We ran DFT (PBE) on the (100) tetragonal ZnLaSbO surface in P4/nmm (4.2 Å film) and found that its computed energy band gap is 0.57 eV.

We ran PBE0@PBE on the (001) tetragonal LuNaO2 surface in I41/amd (5.0 Å film) and found that its computed energy band gap is 5.09 eV.

When a (101)-oriented surface of tetragonal lithium magnesium nitride (LiMgN) in P42/mmc (11.5 Å film) is calculated with DFT (PBE), the computed energy band gap is 1.29 eV. Experiment gives bulk LiMgN (alloy, Fm-3m) a band gap of 3.3 eV.

When monoclinic ordered In0.375Ga0.375Al0.25As in Pm is calculated with r2SCAN+D3(BJ), the computed energy band gap is 0.74 eV.

When AlN in Fm-3m is calculated with GW (G₀W₀@PBE), the computed energy band gap is 6.26 eV. Experiment gives AlN (phase not stated) a band gap of 6.28 eV (5 K, direct, optical absorption).

When the (001) surface of α-cristobalite SiO2 in P43212 (7.0 Å film) is calculated with HSE06 hybrid DFT, the computed energy band gap is 5.23 eV. When bulk SiO2 (amorphous, fused silica) is measured, the band gap is 9.0 eV (298 K).

We ran DFT (PBE) on a two-dimensional (2D) nanosheet of trigonal WSSe in P-3m1 (3 layers) and found that its computed energy band gap is 0.89 eV. Measurements on WSSe (P3m1) find an optical gap of 1.84 eV (film, 1 layer, photoluminescence band centre).

We ran DFT (PBE) on orthorhombic Nb6SiC2N3 in Amm2 and found that its computed energy band gap is 0.00 eV.

We ran DFT (PBEsol) on orthorhombic Ga3AsN2 in Cmc21 and found that its computed energy band gap is 1.28 eV.

We ran DFT (PBEsol) on the (101) surface of tetragonal WSi2 in I4/mmm (5.9 Å film) and found that its computed energy band gap is 0.00 eV. Measurements on WSi2 (hexagonal, P6222) find a band gap of 0.4 eV (film, resistivity vs temperature).

We ran PBE+D3 on trigonal ordered Zn0.5Hg0.5S0.5Te0.5 in P3m1 (remark: doubtful: the gap is so narrow that the bands may be crossed or inverted) and found that its computed energy band gap is 0.02 eV.

We ran r2SCAN meta-GGA on L12 Cu3Au in Pm-3m and found that its computed energy band gap is 0.00 eV. Measurements on Cu3Au (Pm-3m) find a band gap of 0 eV (a metal, no gap).

When trigonal LuYO3 in P3m1 is calculated with HSE06@PBE, the computed energy band gap is 6.18 eV.

When a two-dimensional (2D) nanosheet of monoclinic ordered Hf0.5Zr0.25Ti0.25S2 in P2/m (2 layers) is calculated with r2SCAN+D3(BJ), the computed energy band gap is 0.92 eV.

When orthorhombic Al2GaAs3 in Imm2 is calculated with HSE06@PBE, the computed energy band gap is 1.94 eV.

We ran PBE0@PBE on the (100) orthorhombic ordered InTe0.5S0.5 surface in Pmn21 (8.4 Å film) and found that its computed energy band gap is 2.08 eV.

When hexagonal La2SSe2 in P-6m2 is calculated with HSE06@PBE, the computed energy band gap is 1.99 eV.

We ran HSE06@PBE on AlIn3Ga4O12 in P-3m1 and found that its computed energy band gap is 3.13 eV.

When rhombohedral indium(III) fluoride (InF3) in R-3m is calculated with HSE06@PBE, the computed energy band gap is 6.05 eV. Measurements on InF3 (R-3c) find a band gap of 8.2 eV.

When the (110) zircon-type lutetium orthophosphate surface (9.6 Å film) is calculated with HSE06@PBE, the computed energy band gap is 6.48 eV. As measured, bulk LuPO4 (I41/amd) has a band gap of 8.27 eV (approximate).

We ran PBE+D3(BJ) on monoclinic Mo2TiWTe8 in Pm and found that its computed energy band gap is 0.00 eV.

When the (001) scheelite-type barium tungsten oxide surface in I41/a (9.7 Å film) is calculated with HSE06@PBE, the computed energy band gap is 6.28 eV.

When β-germanium(IV) nitride is calculated with PBE0@PBE, the computed energy band gap is 4.37 eV.

We ran DFT (PBEsol) on the (010) monoclinic Cd4BeSe2Te3 surface in Cm (8.7 Å film) and found that its computed energy band gap is 1.61 eV.